Calculations on demicheleite-(Cl) (bismuth sulfochloride) (Pnma) with BLYP (remark: it relaxed far from the starting structure) yield a V/N of 36.7 Å^3/atom. When BiSCl (Pnma) is measured, the volume is 25.33 Å³/atom (diffraction).

With PBE, we obtain for huntite-type YAB a V/N of 9.2 Å^3/atom. Experimentally, it has a volume of 9.02 Å³/atom (diffraction).

Calculations on β-RuP4 (P-1) with PBE+D3 yield a V/N of 15.3 Å^3/atom. When RuP4 (P-1) is measured, the volume is 15.44 Å³/atom (diffraction).

With LAK, we obtain for tetraindium tritelluride (Pnnm) (remark: it relaxed far from the starting structure) a V/N of 37.6 Å^3/atom. When it is measured, the volume is 31.62 Å³/atom (diffraction).

Calculations on URu2Si2 (I4/mmm) with r²SCAN+D3 yield a V/N of 16.3 Å^3/atom. In experiments on it, the volume is 16.32 Å³/atom (diffraction).

With LDA, we obtain for Heusler Rh₂MnSn (Fm3̄m) a V/N of 14.4 Å^3/atom. In experiments on it, the volume is 15.20 Å³/atom (diffraction).

Calculations on Rb₄Ge(P₂Se₆)₂ (Pca2₁) with PBE0 yield a V/N of 33.2 Å^3/atom. As measured, it has a volume of 30.18 Å³/atom (293 K, diffraction).

Calculations on gamma-copper(I) iodide (F4̄3m) with LAK yield a V/N of 29.3 Å^3/atom. In experiments on it, the volume is 29.08 Å³/atom (diffraction).

With PBE+D3, we obtain for CdI2-type zirconium diselenide a V/N of 24.3 Å^3/atom.

Calculations on cubic thorium dioxide with r²SCAN, at 300 K with vibrations yield a V/N of 14.8 Å^3/atom. When ThO2 (Fm-3m) is measured, the volume is 14.57 Å³/atom (diffraction).

Calculations on rock-salt zirconium nitride with optB86b-vdW yield a V/N of 12.0 Å^3/atom. When it is measured, the volume is 11.99 Å³/atom (diffraction).

Calculations on KSb (P2₁/c) with PBE+D3 yield a V/N of 36.8 Å^3/atom. In experiments on it, the volume is 37.95 Å³/atom (diffraction).

With PET-MAD (a learned potential that was trained on r²SCAN), at its own relaxed structure and not DFT's, we obtain for orthorhombic ruthenium sesquisilicide a V/N of 13.8 Å^3/atom. In the lab, it shows a volume of 13.45 Å³/atom (diffraction).

With BEEF-vdW, we obtain for LaPt (Cmcm) a V/N of 26.1 Å^3/atom.

With HSE06, we obtain for chalcopyrite silver aluminum selenide a V/N of 24.8 Å^3/atom. Experiment gives AgAlSe2 (I-42d) a volume of 23.83 Å³/atom (diffraction).

Calculations on perovskite potassium zinc fluoride (Pm3̄m) with r²SCAN yield a V/N of 13.3 Å^3/atom. Measurements on it find a volume of 13.29 Å³/atom (diffraction).

Calculations on Ba4Ag3Ge20 (Pm-3n) with optB88-vdW yield a V/N of 24.5 Å^3/atom. In the lab, it shows a volume of 23.59 Å³/atom (diffraction).

With HSE06, we obtain for B1 barium sulfide a V/N of 32.9 Å^3/atom. In the lab, it shows a volume of 32.58 Å³/atom (diffraction).

Calculations on spinel iron chromite with optB88-vdW yield a V/N of 10.4 Å^3/atom. When it is measured, the volume is 10.50 Å³/atom (diffraction).

With vdW-DF-cx, we obtain for SbO2 (Pna21) a V/N of 13.1 Å^3/atom. As measured, it has a volume of 12.90 Å³/atom (diffraction).

With rVV10, we obtain for In₄(P₂S₆)₃ (P2₁/c) a V/N of 23.0 Å^3/atom. In the lab, In4(P2S6)3 (P21/c) shows a volume of 22.39 Å³/atom (diffraction).

Calculations on cobalt phosphorus trisulfide (C2/m) with r²SCAN yield a V/N of 19.9 Å^3/atom.

Calculations on U3Si (I4/mcm) with PET-OMATPES (a learned potential that was trained on r²SCAN), at its own relaxed structure and not DFT's yield a V/N of 19.0 Å^3/atom. When it is measured, the volume is 19.77 Å³/atom (diffraction).

With revTPSS, we obtain for Ca4LaO(BO3)3 (Cm) a V/N of 13.0 Å^3/atom. Experimentally, it has a volume of 13.01 Å³/atom (diffraction).